## tetragonal Na2CdSnSe4 (I-4)
r2SCAN meta-GGA results
calculated band gap: 1.84 eV

## cubic Na9AsTe3 (Pm-3m)
PET-OMat-S (machine-learned potential) results
bulk modulus: 19 GPa

## C6H14N2O10 (P-1)
r2SCAN+D3(BJ) results
remark: doubtful
mean electron mass: 5.04 electron masses

## cubic ScPdLiAl (F-43m), on the lattice of ScNiLiAl
DFT (PBEsol) results
density of states within about 0.2 eV of the Fermi level: 0.821 states/eV per atom
mean Fermi velocity: 2.882 10⁵ m/s
shear modulus (Hill average): 61.92 GPa
Young's modulus (Hill average): 162.0 GPa
elastic constant C11: 195.9 GPa
elastic constant C12: 113.5 GPa

## monoclinic Ce2LiCuO2S2 (P2_1/m)
SevenNet-l3i5 (machine-learned potential) results
shear modulus (Hill average): 34.49 GPa
Young's modulus (Hill average): 88.86 GPa
Poisson's ratio (Hill average): 0.288
longitudinal speed of sound in a polycrystal: 4.551 km/s
transverse speed of sound in a polycrystal: 2.482 km/s
elastic Debye temperature: 323.3 K

## trigonal Zr6C (P-31m)
HSEsol results
volume: 20.7 Å³ per atom

## tetragonal TaCo4Al5 (P4/mmm), -0.5% biaxial strain in the (001) plane
r2SCAN meta-GGA results
density of states within about 0.2 eV of the Fermi level: 0.387 states/eV per atom
energy relative to the unstrained cell: 0.693 meV/atom
mean in-plane stress, positive in tension: -1.796 GPa

## orthorhombic Mo2VReTe8 (Imm2), -1% biaxial strain in the (010) plane
PBEsol+DMFT results
largest lasting moment of a d shell in the paramagnet: 0.019 μB
largest instantaneous moment of a d shell: 1.909 μB

## orthorhombic TaV2Si6 (C222), at 5 GPa
r2SCAN meta-GGA results
longest distance from Ta to its first shell of neighbours: 2.680 Å
change in volume: -2.495 %

## orthorhombic Co2Ni2AlSn (Pmc2_1)
PBEsol+DMFT results
largest lasting moment of a d shell in the paramagnet: 0.591 μB
largest instantaneous moment of a d shell: 1.480 μB
mass enhancement of the quasiparticles: 1.928

## Sr2MgTe3 (P-3m1)
WC results
calculated smallest direct gap: 1.961 eV

## trigonal Hg6S5Se (P31m)
HSE06 hybrid DFT results
calculated band gap: 0.33 eV

## triclinic WSBr4 (P-1), at 0.5 GPa
HSE06+D3 results
calculated band gap: 2.21 eV

## orthorhombic YInIr2O7 (Imma)
r2SCAN+rVV10 results
volume: 11.5 Å³ per atom

## orthorhombic BaSr2Hg4 (Immm)
SevenNet-l3i5 (machine-learned potential) results
volume: 35.0 Å³ per atom

## YLiO2 (P63/mmc)
DFT-LDA results
mean electron mass: 0.50 electron masses

## post-aragonite CaCO3
HSE06 hybrid DFT results
calculated band gap: 6.28 eV

## monoclinic HfGa2F8 (C2/m)
DFT (PBEsol) results
lattice constant a: 8.584 Å
lattice constant b: 7.091 Å
density: 4.961 g/cm³
β of the conventional cell: 93.43 °

## monoclinic In5P2Bi2Sb (C2)
r2SCAN meta-GGA results
volume: 32.1 Å³ per atom

## monoclinic ZrTi3Co2Ni2Ge4 (Pm), at 1.5 GPa
HSE06 hybrid DFT results
calculated band gap: 0.00 eV

## Ir8Ge (I4/mmm), +3% biaxial strain in the (110) plane
DFT (PBEsol) results
density of states within about 0.2 eV of the Fermi level: 1.128 states/eV per atom
energy relative to the unstrained cell: 27.71 meV/atom
mean in-plane stress, positive in tension: 10.08 GPa

## triclinic C18H12ClN3O3 (P-1), at 2 GPa
r2SCAN+D3(BJ) results
remark: without LO-TO splitting
top optical phonon: 3301 cm⁻¹

## MgAl2Se4 (Ama2)
r2SCAN meta-GGA results
hole mass (harmonic mean over directions): 0.851 m_e
energy relative to the I-4 order: 38.56 meV/atom

## rhombohedral SnGeSc4S8 (R3m)
r2SCAN meta-GGA results
energy of formation: -1.57 eV per atom

## monoclinic V5S8 (C2/m), +1.5% biaxial strain in the (100) plane
r2SCAN meta-GGA results
largest spin moment on one atom: 1.980 μB
energy relative to the unstrained cell: 3.898 meV/atom
mean in-plane stress, positive in tension: 2.397 GPa
observed: unstrained V5S8 (C2/m): ordered moment 1.5 μB (for V, neutron diffraction)

## trigonal Pb3ZnSeTe3 (P3m1)
DFT (PBEsol) results
energy of formation: -0.22 eV per atom

## Y5Zn3 (P63/mcm)
OFR2 results
remark: doubtful: it includes the strain energy of another functional's geometry
energy of formation: -0.20 eV per atom

## Ca2Co2Cu (Immm)
r2SCAN meta-GGA results
remark: doubtful: the cell isn't fully relaxed
density of states within about 0.2 eV of the Fermi level: 0.827 states/eV per atom
spin polarisation near the Fermi level: -47.66 %
largest spin moment on one atom: 1.825 μB

## La2Cu2Mg (Immm), on the lattice of La2Cu2Zn
r2SCAN meta-GGA results
density of states within about 0.2 eV of the Fermi level: 0.790 states/eV per atom

## tetragonal HfZr4N5 (I4/mmm), -1.2% biaxial strain in the (001) plane
r2SCAN meta-GGA results
density of states within about 0.2 eV of the Fermi level: 0.306 states/eV per atom
energy relative to the unstrained cell: 6.923 meV/atom
mean in-plane stress, positive in tension: -8.069 GPa

## monoclinic Mg3CdHgSeTe4 (Cm)
MACE-MPA-0 (machine-learned potential) results
volume: 34.2 Å³ per atom

## Hf3TiS8, two-dimensional structure, +1.5% biaxial strain in its plane
r2SCAN meta-GGA results
ionization potential: 6.70 eV